DFT results

We ran DFT (r2SCAN) on the Y-Pd-Zn compound YPdZn (P-62m) and found that its unit cell dimension a is 7.241 Å, its lattice parameter c is 3.873 Å, its volumetric mass density is 7.385 g/cm³, its mean nearest-neighbor separation is 2.769 Å and its avg. distance from Zn to its 4 NNs is 2.708 Å.
We ran AM05 on the (110) facet of chalcopyrite ZnSnN<sub>2</sub> (I-42d) (8.4 Å thick) (remark: doubtful: it includes the strain energy of another functional's geometry) and found that its γ<sub>surf</sub> is 1.69 J m-2.
We ran hybrid DFT (HSE06) on a film, in (100) orientation, of Al<sub>2</sub>BP<sub>3</sub> (around 7 Å in thickness, indices relative to the ordered structure's axes) and found that its VBM depth below vacuum is 6.07 eV.
We ran DFT (r2SCAN) on Sr2Ga3 (Fdd2) and found that its unit cell dimension a is 10.57 Å, its unit-cell edge length b is 15.66 Å, its lattice parameter c is 6.337 Å, its volumetric mass density is 4.865 g/cm³, its mean nearest-neighbor separation is 2.901 Å and its minimum atomic pair distance r<sub>min</sub> is 2.677 Å.
When the (001) surface of Co4InO8 (F-43m) (12.2 Å film) is calculated with DFT (PBEsol), the net magnetization is 0.08 μB/atom.
We ran r2SCAN+rVV10 on francium copper chloride (FrCuCl<sub>3</sub>) (C2/c) and found that its maximum atom-resolved spin moment is 0.583 μ_B.
We ran r2SCAN+D4 on the (11-20) facet of copper indium oxide (CuInO<sub>3</sub>) (R3m) (8.5 Å thick) (remark: doubtful: the cells may differ in a second way, such as a distortion that only some of them made, so their differences needn't come from the stated change) and found that its γ<sub>surf</sub> is 1.16 J m-2.
We ran hybrid DFT (HSE06) on Zr<sub>2</sub>Ir<sub>2</sub>SiGe (Pmn2<sub>1</sub>) and found that its mean density of states in a window of roughly ±0.4 eV centred on E<sub>F</sub> is 0.429 states/eV per atom, its Hill-averaged shear modulus G<sub>H</sub> is 117.0 GPa, its VRH Young's modulus is 296.7 GPa, its maximum zone-centre vibrational frequency of the computational cell is 383.9 1/cm, its ν<sub>VRH</sub> is 0.268 and its longitudinal wave velocity of the polycrystalline aggregate is 5.697 km/s.
When the (001) facet of indium bismuth telluride (In<sub>2</sub>BiTe) (Cmcm) (6.1 Å thick) is calculated with WC, the theoretical band gap is 0.00 eV.
We ran EV93 on Zr<sub>Ta</sub> (next to 8 Co and 4 Ru) in Ta-Ru-Co compound Ta<sub>2</sub>Ru<sub>3</sub>Co<sub>3</sub> (P-4m2) (1 out of 8) and found that its mean density of states in a window of roughly ±0.4 eV centred on E<sub>F</sub> is 1.155 states/eV per atom.
When the (10-10) facet of Y-Pt-In compound Y<sub>3</sub>PtIn<sub>5</sub> (P-62m) (6.4 Å thick) is calculated with HSEsol, the theoretical band gap is 0.00 eV.
We ran HSEsol+SOC on the (100) facet of indium bismuth oxide (In<sub>2</sub>BiO<sub>5</sub>) (C2/c) (10.3 Å thick) (remark: doubtful: it includes the strain energy of another functional's geometry) and found that its γ<sub>surf</sub> is 1.18 J m-2.
We ran DFT (r2SCAN) on Sb4Te3SeBr4 (P3m1) (remark: doubtful: it includes the strain energy of another functional's geometry) and found that its energy of mixing ΔE<sub>mix</sub> (reference states: SbTeBr and SbSeBr, both in space group P3m1) is 2.421 meV atom⁻¹.
When a sheet of AuF2 (Cmce) (4 layers) is calculated with DFT (LDA), the electron work function is 6.02 eV.
When the (010) surface of CoPS (P21/c) (10.7 Å film) is calculated with DFT (LDA), the EA is 4.94 eV.
When the (100) surface of BaLaBi (I4/mmm) (9.9 Å film) is calculated with MACE-MPA-0 (machine-learned potential), the γ<sub>surf</sub> is 0.49 J m-2.
We ran SCAN+rVV10 on a 2D form of BiTe<sub>2</sub>Br<sub>4</sub> (P-1) (layer number N = 1) and found that its EA is 5.62 eV.
We ran rVV10 on SiSbSe<sub>3</sub> (R-3) (remark: without LO-TO splitting) and found that its ω<sub>max</sub>(Γ) is 509 1/cm.
We ran MACE-MPA-0 (machine-learned potential) on the (11-20) surface of Ti3TaIn2C2 (P3m1) (7.8 Å film) and found that its γ<sub>surf</sub> is 2.02 J m-2.
When a film, in (100) orientation, of potassium palladium sulfide (K<sub>2</sub>PdS<sub>2</sub>) (thickness ≈ 9 Å) is calculated with HSE12s, the theoretical band gap is 0.00 eV.
In experiments on VPd3 (I4/mmm), the bulk modulus is 180.3 GPa (ultrasonic sound velocities at 10 MHz). When L12 VPd<sub>3</sub> is calculated with SevenNet-l3i5 (machine-learned potential), the K<sub>0</sub> is 178 GPa.
When neutral v<sub>Pt</sub> (11-fold site) in platinum tin phosphide (Pt<sub>5</sub>SnP) (P4/mmm) (28-atom simulation cell) is calculated with r2SCAN+SOC, the mean density of states in a window of roughly ±0.4 eV centred on E<sub>F</sub> is 0.355 states/eV per atom.
When LiI (Fm-3m) is measured, the ionisation energy is 7.3 eV (photoemission threshold). We ran DFT (LDA) on the (110) surface of LiI (Fm-3m) (10.5 Å film) and found that its VBM depth below vacuum is 5.97 eV.
We ran DFT (r2SCAN) on the (10-10) facet of magnesium cadmium zinc sulfide (MgCd<sub>2</sub>Zn<sub>3</sub>S<sub>6</sub>) (P31m) (5.9 Å thick) and found that its EA is 3.46 eV.